* Zr2IrP [P21/m], (001) surface, 14.1 Å film: r²SCAN work function 2.29 eV
* Ag6AsPSe8 [Pm]: HSE06 (remark: doubtful: it includes the strain energy of another functional's geometry) energy of mixing from Ag3PSe4 and Ag3AsSe4 in the Pmn21 structure 0.497 meV/atom
* Ca₂RhGeSn(010) [C2/m, no. 12], 4.4 Å thick film: r²SCAN density of states within about 0.2 eV of the Fermi level 0.753 states/eV per atom
* tetragonal SrMoO₄, rhodium dopant on a strontium site (Rh_Sr), on 1 of 4 sublattice sites: r²SCAN net spin moment of the cell 1 μB, largest spin moment on one atom 0.709 μB
* Ba2PdAu6Si [R-3m], (10-10) surface, 7.6 Å film: r²SCAN work function 4.03 eV
* TaWMo2 [Immm]: LDA (remark: doubtful: it includes the strain energy of another functional's geometry) formation energy -0.09 eV/atom
* In₆Al₃GaP₂As₈ [C2, no. 5]: PBEsol formation energy -0.27 eV/atom
* MoInO₄ [P2₁/c, no. 14]: PBEsol lattice constant a 7.535 Å, lattice constant b 5.199 Å, lattice constant c 7.443 Å, density 6.388 g/cm³, mean distance to the nearest neighbour 1.945 Å, β of the conventional cell 101.5 °
* ZrMo₃S₆Te₂ [P3m1, no. 156], neutral molybdenum antisite on the tellurium site (Mo_Te) (site 1 of 2), 36-atom supercell: r2SCAN+rVV10 density of states within about 0.4 eV of the Fermi level 0.366 states/eV per atom
* SrS₂ [C2/c, no. 15], neutral interstitial sulfur (Sᵢ), 24-atom supercell: r2SCAN+D3(BJ)-ATM theoretical widest gap near the Fermi level 1.464 eV, theoretical gap between filled and empty levels 1.464 eV [measured: SrS2 (C2/c): band gap 2.47 eV (nanostructure, diffuse reflectance)]
* Ni₅As(110) [C2/m, no. 12], 4.1 Å thick film: r2SCAN+rVV10 work function 4.99 eV
* normal spinel Mg₂SnO₄: PBEsol theoretical band gap 1.98 eV
* Y2Rh3Si [R-3m]: SCAN+rVV10 density of states within about 0.4 eV of the Fermi level 0.490 states/eV per atom
* Ni₂AuIn [P4/mmm, no. 123], silver dopant on a gold site (Ag_Au), on 1 of 8 sublattice sites: r2SCAN+rVV10 (remark: doubtful: the average over energy may be far from the value at the Fermi level itself, and can even change the other way) density of states within about 0.4 eV of the Fermi level 0.532 states/eV per atom
* YRuGa₅ [P4/mmm, no. 123], cobalt dopant on a ruthenium site (Co_Ru), on 1 of 4 sublattice sites: HSE06 density of states within about 0.4 eV of the Fermi level 0.259 states/eV per atom
* FeCoSb₄ [P2/m, no. 10]: PBEsol volume 19.5 Å³/atom
* TiNbCo5Al [P4/mmm], neutral Nb vacancy, 32-atom cell, from the pure elements: MACE-MPA-0 (machine-learned potential) formation energy 3.13 eV
* Zn₃Ta₂O₈ [C2/c, no. 15], hydrogen dopant on an oxygen site (H_O) (site 3 of 4), on 1 of 16 sublattice sites: HSE06 theoretical widest gap near the Fermi level 3.686 eV, theoretical gap between filled and empty levels 1.372 eV, net spin moment of the cell 1 μB, largest spin moment on one atom 0.214 μB [measured: undoped Zn3Ta2O8 (C2/c): band gap 4.5 eV (powder, UV-Vis diffuse reflectance)]
* kermesite (Sb₂OS₂): r2SCAN+D3(BJ) hole mass (harmonic mean over directions) 1.035 m_e
* Sc₆Zn₅Si [Cmmm, no. 65]: PET-OMAD-S (machine-learned potential) shear modulus (Hill average) 45.23 GPa, Young's modulus (Hill average) 114.2 GPa, Poisson's ratio (Hill average) 0.262, longitudinal speed of sound in a polycrystal 5.366 km/s, transverse speed of sound in a polycrystal 3.047 km/s, elastic Debye temperature 386.7 K
* BaMg₆Zn₄ [P6̄m2, no. 187], neutral interstitial barium (Baᵢ), 33-atom host supercell, chemical potentials taken from the elemental phases: PET-OMAD-S (machine-learned potential) formation energy 1.87 eV
* MgCd₂STe₂ [Cm, no. 8]: r2SCAN+D3(BJ)-ATM electron effective mass 0.16 m_e
* Rb₂CaCl₂I₂(100) [I4/mmm, no. 139], 8.0 Å thick film: r²SCAN electron affinity 1.27 eV
* stibnite Sb2S3 [Pnma], Re substituting for Sb (5-fold site), 1 in 16: r2SCAN+rVV10 lattice constant a 11.43 Å, lattice constant b 3.807 Å, lattice constant c 11.21 Å, mean distance from the doped site to its 5 nearest neighbours 2.387 Å, change in volume per atom -1.123 %